Simulation summary

Crystal, Symmetry, Case, Functional, Remark, Result, expt.
Ti8N5, P-4m2, (100) in-plane biaxial strain of -1.5%, DFT (r2SCAN), -, density of states within about 0.4 eV of the Fermi energy 0.536 states/eV per atom; strain energy 5.658 meV per atom; mean in-plane stress σ_∥ (positive = tensile) -5.257 GPa, -
rock-salt scandium monosulfide, -, (001) in-plane biaxial strain of +1%, DFT (r2SCAN), -, mass density 3.541 g/cc; nearest-neighbor distance averaged over all atoms 2.601 angstrom; shortest bond length from S to its first coordination sphere 2.601 angstrom; distance from S to its farthest first-shell neighbor 2.635 angstrom; strain component in the direction normal to (001) -0.290 %, "unstrained ScS (NaCl type, Fm-3m): density 3.66 g/cm³ (298 K)"
layered perovskite distrontium ruthenate, -, "-2.25% biaxial strain parallel to (001), zero out-of-plane strain", vdW-DF-cx, -, density of states within about 0.2 eV of the Fermi energy 0.415 states/eV per atom, -
MnFeNi2P2, Pmn21, +1% biaxial strain in the (001) plane, DFT (PBEsol), -, lattice parameter a 3.503 angstrom; b 5.592 angstrom; cell parameter along the c axis 6.602 angstrom; mass density 7.452 g/cc; nearest-neighbor distance averaged over all atoms 2.183 angstrom; shortest bond length from Mn to its first coordination sphere 2.247 angstrom, -
Ba2OI2, Cmmm, "under uniaxial strain of +2% in the [010] direction, other dimensions fixed", DFT (PBE), -, calculated min. direct gap 2.621 eV, -
MoSSe, -, "sheet, +6% biaxial strain in its plane", DFT (r2SCAN), -, calculated electronic band gap 0.49 eV, -
orthorhombic tridymite (silica), C222_1, "ε_[100] = +0.75%, uniaxial", TPSS, -, calculated electronic band gap 5.79 eV, unstrained SiO2 (phase not stated): band gap 8.95 eV
In8O8STe3, P4/mmm, -, DFT (PBEsol), -, lowest zone-centre optic mode frequency (negative when imaginary) -115.8 cm⁻¹, -
TiSn3S4Se4, Cm, "ε_[100] = +1.5%, uniaxial", DFT (r2SCAN), -, atomic volume 24.9 Å3/atom, -
Mo3AlC2, P63/mmc, -, DFT (PBEsol), -, atomic volume 12.2 Å3/atom, -
Ta3SbO10, Pmm2, "ε_[001] = +2.4%, uniaxial", optB88-vdW, -, m_e* 0.65 m_0, -
Zr4H5, P-42m, -, DFT (PBEsol), -, density of states within about 0.2 eV of the Fermi energy 0.483 states/eV per atom, -
ErSi2, P6/mmm, -, r²SCAN+D4, -, electron spin polarization in an energy window around E_F -58.08 %; largest local spin magnetic moment μ_spin 2.724 μB, -
Ga3O4Cl, P4/mmm, -, MACE-MPA-0 (machine-learned potential), without LO-TO splitting, highest-frequency Γ mode without LO–TO splitting 689 cm⁻¹, -
ordered Mg0.5Zn0.5O, Cm, under 12 GPa pressure, DFT (PBEsol), -, lowest zone-centre optic mode frequency (negative when imaginary) 99.34 cm⁻¹, -
IrCo2, C2/c, "-2.25% biaxial strain parallel to (001), zero out-of-plane strain", DFT (PBE), -, calculated electronic band gap 0.00 eV, -
ordered HgGa0.5Al0.5S2, I-4, -, DFT (PBE), -, density of states within about 0.2 eV of the Fermi energy 0.697 states/eV per atom, -
t-hafnium oxide, -, "+3% biaxial strain parallel to (110), zero out-of-plane strain", TASK, -, calculated electronic band gap 5.86 eV, unstrained HfO2 (phase not stated): band gap 5.6 eV
TaVN2, P4/mmm, -, DFT (PBE), not the ground state, mass density 10.81 g/cc; nearest-neighbor distance averaged over all atoms 2.144 angstrom; lattice parameter a 3.052 angstrom; cell parameter along the c axis 4.287 angstrom; avg. NN distance at the Ta site (6 neighbors) 2.153 angstrom, -
ordered Ge0.25Si0.75, P3m1, "ε_[0001] = +0.8%, uniaxial", Tersoff (force field), -, atomic volume 20.7 Å3/atom, -
NiAs-type molybdenum mononitride, -, "under uniaxial strain of +3% in the [11-20] direction, other dimensions fixed", vdW-DF-cx, -, calculated electronic band gap 0.00 eV, "unstrained MoN (hexagonal, ordered, P63mc): band gap 0 eV (a metal, no gap)"
MnCo3, P4/mmm, (001) in-plane biaxial strain of +1%, r²SCAN+rVV10, -, magnetization M 2.24 μB per atom, "unstrained Co0.75Mn0.25 (alloy, Fm-3m): saturation moment per atom 0.5 μB (magnetisation)"
YLu3V4O16, C222, -, PBE+U, -, atomic volume 13.2 Å3/atom, -
InBAl4N6, P3m1, -, DFT (PBEsol), -, atomic volume 10.5 Å3/atom, -